Calculated properties

Crystal & Symmetry & System & Theory & Remark & Result & experiment \\
\hline
Sr3MnO & Pm-3m & - & r²SCAN+rVV10 & - & DOS near EF (about ±0.2 eV) 0.727 states/eV per atom; maximum local spin moment 4.485 μB & - \\
trigonal BaSi2 & P-3m1 & - & DFT (LDA) & - & DOS near EF (about ±0.2 eV) 0.360 states/eV per atom; mean Fermi speed 6.002 10⁵ m/s & - \\
PbZnSSe & R-3m & - & SCAN+rVV10 & - & DOS near EF (about ±0.2 eV) 0.015 states/eV per atom & - \\
K2TaRuO6 & Fm-3m & - & DFT (r2SCAN) & not the ground state & DOS near EF (about ±0.2 eV) 0.177 states/eV per atom; spin polarisation near the Fermi level 51.36 %; modulus of rigidity (Hill average) 124.0 GPa; VRH Young's modulus 307.2 GPa; elastic stiffness coefficient c11 422.4 GPa; elastic stiffness coefficient c12 82.75 GPa & - \\
MnFe3Si4 & R3 & - & v2-sregTM & - & DOS near EF (about ±0.2 eV) 0.497 states/eV per atom; spin polarisation near the Fermi level -62.98 %; maximum local spin moment 0.842 μB & - \\
PbNbO3 & Pm-3m & constrained to the PbTiO3 lattice & DFT (r2SCAN) & - & DOS near EF (about ±0.2 eV) 0.359 states/eV per atom & - \\
TaMoC2 & P-6m2 & +4.5% shear strain between [0001] and [11-20] & MN15-L & - & DOS near EF (about ±0.2 eV) 0.479 states/eV per atom; mean Fermi speed 3.817 10⁵ m/s & - \\
Ti4Ni5Ga & P4/mmm & - & DFT (r2SCAN) & - & DOS near EF (about ±0.2 eV) 1.083 states/eV per atom & - \\
HfNiGa & P-62m & - & WC & - & DOS near EF (about ±0.2 eV) 0.316 states/eV per atom & - \\
Sr2Pt3LiSn4 & P-4m2 & on the lattice of Sr2Pt3CuSn4 & DFT (r2SCAN) & doubtful & DOS near EF (about ±0.2 eV) 0.423 states/eV per atom & - \\
Mg7Sn & Fm-3m & +1% biaxial strain in the (001) plane & hybrid DFT (HSE06) & - & DOS near EF (about ±0.2 eV) 0.292 states/eV per atom & - \\
InGaBi2 & Pmm2 & constrained to the InGaSb2 lattice & DFT (r2SCAN) & - & DOS near EF (about ±0.2 eV) 0.369 states/eV per atom; mean Fermi speed 10.83 10⁵ m/s & - \\
FeCoB2 & Imma & - & DFT-PBEsol & - & DOS near EF (about ±0.2 eV) 0.611 states/eV per atom; spin polarisation near the Fermi level -28.32 %; maximum local spin moment 1.193 μB & - \\
Fe3Pt & P2/m & - & rev-vdW-DF2 & - & DOS near EF (about ±0.2 eV) 0.799 states/eV per atom; mean Fermi speed 3.413 10⁵ m/s; spin polarisation near the Fermi level -47.83 %; maximum local spin moment 2.697 μB & Fe3Pt (Pm-3m): ordered moment = 2.7 μB (for Fe) \\
Sr3Zn4Si2 & C2/m & at 3 gigapascals & DFT (r2SCAN) & - & DOS near EF (about ±0.2 eV) 0.404 states/eV per atom & - \\
Ru2Ir3Co & Amm2 & -1% uniaxial strain along [100] & DFT (LDA) & - & DOS near EF (about ±0.2 eV) 1.068 states/eV per atom; spin polarisation near the Fermi level -0.32 %; maximum local spin moment 0.526 μB & - \\
Sr2Zn4Ga3Sn & P-4m2 & (110) in-plane biaxial strain of +2.4%, no out-of-plane cell relaxation & optPBE-vdW & - & DOS near EF (about ±0.2 eV) 0.371 states/eV per atom & - \\
PdAuSb2 & P-3m1 & - & DFT-PBEsol & - & DOS near EF (about ±0.2 eV) 0.417 states/eV per atom; mean Fermi speed 7.590 10⁵ m/s & - \\
HfW3C2N2 & R-3m & on the lattice of HfTi3C2N2 & DFT (LDA) & - & DOS near EF (about ±0.2 eV) 0.535 states/eV per atom & - \\
TaRuCoGa & F-43m & (111) in-plane biaxial strain of +2%, no out-of-plane cell relaxation & OFR2 & - & DOS near EF (about ±0.2 eV) 0.381 states/eV per atom; mean Fermi speed 3.317 10⁵ m/s; spin polarisation near the Fermi level 97.91 %; maximum local spin moment 0.968 μB; strain energy 16.77 meV/atom; avg. in-plane stress (+ = tension) 10.11 GPa & - \\
CrFe3 & P4/mmm & - & BLYP & doubtful & DOS near EF (about ±0.2 eV) 1.078 states/eV per atom; mean Fermi speed 2.198 10⁵ m/s; spin polarisation near the Fermi level 30.15 %; maximum local spin moment 2.521 μB; ΔE (vs. R-3m phase) -10.76 meV/atom & - \\
Ni3In & Pm-3m & strained +5.4% in shear between [110] and [001] & DFT-PBEsol & - & DOS near EF (about ±0.2 eV) 1.046 states/eV per atom; mean Fermi speed 2.298 10⁵ m/s; spin polarisation near the Fermi level -44.74 %; maximum local spin moment 0.252 μB; strain energy 12.16 meV/atom; shear stress 5.805 GPa & - \\
Ba2Pt4GeSb3 & P-4m2 & biaxially strained by +2.4% in the (110) plane & OFR2 & doubtful & DOS near EF (about ±0.2 eV) 0.590 states/eV per atom & - \\
CoPd2Ni6 & C2/m & - & DFT (r2SCAN) & - & DOS near EF (about ±0.2 eV) 1.007 states/eV per atom; spin polarisation near the Fermi level -75.51 %; maximum local spin moment 2.089 μB & - \\